Simulation summary

With r²SCAN, we obtain for hexagonal Nb₂NiCo₃ (#194) an atomic volume of 12.4 Å³ per atom.
Calculations on monoclinic PtRuNi₂Si₄ (#6) (+0.8% biaxial strain in the (001) plane) with r²SCAN yield an atomic volume of 13.4 Å³ per atom.
Calculations on trigonal Cd₂Mg₆S₅Se₃ (#156) with PET-OMat-S (machine-learned potential) yield an atomic volume of 25.2 Å³ per atom.
With GGA-PBEsol, we obtain for hexagonal Pd₂Ge (#194) (at 4.5 GPa) an atomic volume of 14.3 Å³ per atom.
With SevenNet-0 (machine-learned potential), we obtain for YAl4N5 (R-3m) an atomic volume of 9.8 Å³ per atom.
Calculations on hexagonal BaY₂Zr (#187) (+0.5% uniaxial strain along [1-100]) with GGA-PBEsol yield an atomic volume of 31.9 Å³ per atom.
With GGA-PBEsol, we obtain for orthorhombic PdAuSn₈ (#21) (+1.6% biaxial strain in the (010) plane) an atomic volume of 24.5 Å³ per atom.
With r²SCAN+D3(BJ), we obtain for Cs2SiF6 (Fm-3m) (-1% uniaxial strain along [111]) an atomic volume of 19.0 Å³ per atom. Experiment gives unstrained Cs2SiF6 (Fm-3m) a volume of 19.52 Å³/atom (diffraction).
With revTPSS, we obtain for monoclinic SnSi₂O₆ (#5) (-2.4% biaxial strain in the (001) plane) an atomic volume of 13.8 Å³ per atom.
Calculations on HfZrNb2N4 (P2/m) (-1.6% biaxial strain in the (001) plane) with GGA-PBEsol yield an atomic volume of 10.8 Å³ per atom.
Calculations on Heusler TmAg₂In with PBE+U yield an atomic volume of 21.9 Å³ per atom. Experimentally, it has a volume of 20.24 Å³/atom (diffraction).
With rev-vdW-DF2, we obtain for GeBi2Se2Te2 (R3m) an atomic volume of 29.9 Å³ per atom.
Calculations on Mo3CrN4 (P-6m2) (+1.6% biaxial strain in the (0001) plane) with r²SCAN+SOC yield an atomic volume of 9.7 Å³ per atom.
With DFT-LDA, we obtain for Al2PSb (R3m) (-1.5% biaxial strain in the (10-10) plane) an atomic volume of 23.8 Å³ per atom.
Calculations on Al4NPAs2 (Cm) (-1.5% biaxial strain in the (001) plane) with r²SCAN yield an atomic volume of 18.2 Å³ per atom.
Calculations on tetragonal FeCo₂Ni (#123) (+1.2% biaxial strain in the (001) plane) with GGA-PBEsol yield an atomic volume of 10.7 Å³ per atom.